Computed values

Q: What does r2SCAN+U+rVV10 give for YFeAsO6 (space group P-1)?
A: The volume is 11.5 Å³ per atom.

Task: estimate the r2SCAN meta-GGA result for Ru₆Si (space group P2₁/m).
Answer: energy of formation -0.14 eV per atom

Task: estimate the r2SCAN+rVV10 result for In4WO5 (space group P21/c).
Answer: density 7.51 g/cm³, energy above competing phases 50 meV/atom, cohesive energy 4.87 eV/atom and states at Fermi level 0.14 per eV per atom

Task: estimate the r2SCAN meta-GGA result for Zr₃Co₃GaSi₂ (space group Pnma).
Answer: largest atomic moment 1.17 μB, magnetisation 0.00 T, size of the spin polarisation at Fermi level 0.00 % and lead of parallel spins over the best other order -44 meV per magnetic atom

Q: What does r2SCAN meta-GGA give for Al₂WN₄ (space group I4̄2d)?
A: The net moment is 0.00 μB per atom.

Q: What does r2SCAN+U give for AuV₃O₆ (space group P2₁) (remark: the magnetic order is undecided)?
A: The net moment is 0.30 μB per atom.

Task: estimate the r2SCAN meta-GGA result for a (011̄2)-oriented surface of Pt₃AlO₂ (space group P3̄m1).
Answer: work function 5.29 eV

Q: What does r2SCAN meta-GGA give for Lu₂Zn₂O₅ (space group Pnnm)?
A: The net moment is 0.00 μB per atom.

Task: estimate the r2SCAN+rVV10 result for Bi₂CrS₄ (space group P2₁/m).
Answer: density 6.24 g/cm³, energy above competing phases 52 meV/atom, cohesive energy 3.62 eV/atom and states at Fermi level 0.06 per eV per atom

Task: estimate the r2SCAN+rVV10 result for Ge3As2Se3 (space group P2).
Answer: volume 26.5 Å³ per atom

Q: What does r2SCAN meta-GGA give for LaCo₂ (space group I4₁/amd)?
A: The bulk modulus is 85 GPa.

Task: estimate the r2SCAN+U result for NiPdF₄ (space group P2₁/c).
Answer: computed band gap 1.95 eV

Q: What does r2SCAN meta-GGA give for FeGa₂Al (space group P6₃/mmc)?
A: The volume is 14.3 Å³ per atom.

Q: What does r2SCAN meta-GGA give for LiLaTc2O6 (space group R3)?
A: The density is 6.22 g/cm³ and the cohesive energy is 5.79 eV/atom.

Task: estimate the r2SCAN meta-GGA result for Ga2Ge (space group Amm2).
Answer: volume 21.7 Å³ per atom

Task: estimate the r2SCAN+rVV10 result for PtSiSb2 (space group P4/mmm).
Answer: computed band gap 0.00 eV

Q: What does DFT (PBEsol) give for Ti₄Mo (space group I4/m)?
A: The shear modulus is 46 GPa and the Young's modulus is 123 GPa.

Task: estimate the r2SCAN+rVV10 result for a (111̄)-oriented surface of Ti₂CrCoAs₂ (space group P2₁/m).
Answer: surface energy 2.08 J/m²

Task: estimate the r2SCAN meta-GGA result for In₂MoO₆ (space group P4₁).
Answer: volume 12.5 Å³ per atom

Q: What does r2SCAN meta-GGA give for Ag₄RuO₅ (space group P1̄)?
A: The volume is 13.7 Å³ per atom.

Q: What does r2SCAN meta-GGA give for Ba₂HfReN₅ (space group Pnma)?
A: The volume is 16.8 Å³ per atom.

Task: estimate the r2SCAN+U result for Fe2O(PO4) (space group Pnma).
Answer: computed least direct gap 1.43 eV

Task: estimate the the learned potential PET-MAD, at its own relaxed structure and not DFT's result for ZnSb (space group P4/nmm).
Answer: volume in a learned potential, at its own relaxed structure 22.69 Å³ per atom, formation energy in a learned potential, at its own relaxed structures 0.095 eV per atom and energy above rivals in a learned potential, at its own relaxed structures 179 meV per atom
Measurements on ZnSb (Pbca) find a volume of 24.41 Å³/atom (diffraction) and a formation enthalpy of -0.0781 eV/atom (298 K).

Task: estimate the r2SCAN meta-GGA result for CaIr₅Si₃ (space group P6₃/m).
Answer: density 13.26 g/cm³, energy above competing phases 14 meV/atom, cohesive energy 6.56 eV/atom and states at Fermi level 0.42 per eV per atom